Q: What does PBE0 give for Mn2SiO4 (space group I-42d)?
A: The DFT-PBE0 energy gap Eg is 4.76 eV.

Task: estimate the PBE0 result for F₆LuNaTl₂ (space group #12).
Answer: DFT-PBE0 energy gap Eg 6.24 eV

Q: What does PBE0 give for B₂CoF₂O₃ (space group #36)?
A: The DFT-PBE0 energy gap Eg is 5.92 eV.

Task: estimate the PBE0 result for B₃Ca₂H₁₃ (space group #8).
Answer: DFT-PBE0 energy gap Eg 6.09 eV

Q: What does PBE0 give for CaMnO₂ (space group #166)?
A: The DFT-PBE0 energy gap Eg is 4.64 eV.

Task: estimate the PBE0 result for Co₂O₄Si (space group #122).
Answer: DFT-PBE0 energy gap Eg 4.85 eV

Task: estimate the PBE0 result for M'-O₄TaY (space group #13).
Answer: DFT-PBE0 energy gap Eg 6.47 eV
As measured, it has an optical gap of 5.1 eV (at an unstated temperature, from absorption and luminescence, on a powder).

Q: What does PBE0 give for NbO(PO4) (space group C2)?
A: The DFT-PBE0 energy gap Eg is 5.41 eV.

Task: estimate the PBE0 result for BaLi₂S₂ (space group #164).
Answer: DFT-PBE0 energy gap Eg 4.40 eV

Task: estimate the PBE0 result for CaN₄Si₂Sr (space group #7).
Answer: DFT-PBE0 energy gap Eg 5.56 eV